Computed values

When ZnLiRbS₂ (I4̄m2) is calculated with PBEsol, the volume per atom is 21 Å3/atom.
When TiAg₄GeSe₂Te₄ (Cm) is calculated with PBEsol, the volume per atom is 28 Å3/atom.
We ran MACE-MPA-0+D3(BJ) (machine-learned potential) on Ba₂Cs₂STe₂ (C2/m) and found that its volume per atom is 45 Å3/atom.
When CuFr₂Cl₅ (P4/mmm) is calculated with PBEsol, the volume per atom is 33 Å3/atom.
We ran r²SCAN+D3(BJ) on C10H8Br2I2Sb2Pt (P-1) and found that its volume per atom is 16 Å3/atom.
When wurtzstannite CZTS is calculated with r2SCAN, the volume per atom is 20 Å3/atom. When Cu2ZnSnS4 (I-4) is measured, the volume is 20.02 Å³/atom (293 K, diffraction).
We ran PBEsol on TiZrGe (P6̄2m) (pressure: 15 GPa) and found that its volume per atom is 16 Å3/atom.
When GaHg₂AgTe₄ (I4̄2m) is calculated with PET-OMat-S (machine-learned potential), the volume per atom is 34 Å3/atom.
We ran r2SCAN on rock-salt gallium nitride (Fm3̄m) ((110) plane strained biaxially by +0.75%) and found that its volume per atom is 9 Å3/atom. Measurements on unstrained GaN (P63mc) find a volume of 11.52 Å³/atom (diffraction).
When Cs2RbBiF6 (Fm-3m) is calculated with SOGGA, the volume per atom is 23 Å3/atom. When Cs2RbBiF6 (Fm-3m) is measured, the volume is 22.96 Å³/atom (diffraction).
When InScY₂P₄ (I4̄m2) is calculated with PET-MAD-S 1.6 (machine-learned potential), the volume per atom is 22 Å3/atom.
We ran PET-OMat-S (machine-learned potential) on zinc telluride (ZnTe) (P6₃mc) ((0001) plane strained biaxially by +1%) and found that its volume per atom is 30 Å3/atom. As measured, unstrained ZnTe (F-43m) has a volume of 28.22 Å³/atom (diffraction).